tetragonal PdNi₂In (I-4m2) | SevenNet-l3i5 (machine-learned potential) (remark: without LO-TO splitting) | maximum zone-center phonon frequency (no LO-TO splitting) 209 cm^-1
cubic YbB₁₂ (Fm-3m) | PBEsol+D3(BJ)-ATM (remark: without LO-TO splitting) | maximum zone-center phonon frequency (no LO-TO splitting) 1075 cm^-1
tetragonal CS₂ (P4₂/mnm), pressurized to 6 GPa | r²SCAN+D3(BJ) (remark: without LO-TO splitting) | maximum zone-center phonon frequency (no LO-TO splitting) 1550 cm^-1 [measured: CS2 (Cmce) at ambient pressure: highest zone-centre phonon 1530 cm⁻¹ (ATR infrared)]
tetragonal Ir₄Au₅ (I4/mmm) | PET-OMat-S (machine-learned potential) (remark: without LO-TO splitting) | maximum zone-center phonon frequency (no LO-TO splitting) 161 cm^-1
alpha-Ta2C (P-3m1) | SevenNet-l3i5 (machine-learned potential) (remark: without LO-TO splitting) | maximum zone-center phonon frequency (no LO-TO splitting) 686 cm^-1
NbVFe6 (P-6m2) | r²SCAN (remark: doubtful: it relaxed to a cell whose proportions differ from the given one's by over 8%; without LO-TO splitting) | maximum zone-center phonon frequency (no LO-TO splitting) 305 cm^-1
hexagonal K₃Bi (P6₃/mmc), pressurized to 4 GPa | r²SCAN (remark: without LO-TO splitting) | maximum zone-center phonon frequency (no LO-TO splitting) 168 cm^-1
CsKNaP (P-3m1) | SevenNet-l3i5 (machine-learned potential) (remark: without LO-TO splitting) | maximum zone-center phonon frequency (no LO-TO splitting) 173 cm^-1
TlHBr2 (I4/mcm) | GGA-PBEsol (remark: without LO-TO splitting) | maximum zone-center phonon frequency (no LO-TO splitting) 940 cm^-1
TiV5C4 (P4/m) | GFN1-xTB (tight binding) (remark: without LO-TO splitting) | maximum zone-center phonon frequency (no LO-TO splitting) 1168 cm^-1
monoclinic TiMo₃W₂PtCu (Pm) | EAM (force field) (remark: without LO-TO splitting) | maximum zone-center phonon frequency (no LO-TO splitting) 409 cm^-1
trigonal CoAgSn₂ (P-3m1) | GGA-PBEsol (remark: without LO-TO splitting) | maximum zone-center phonon frequency (no LO-TO splitting) 227 cm^-1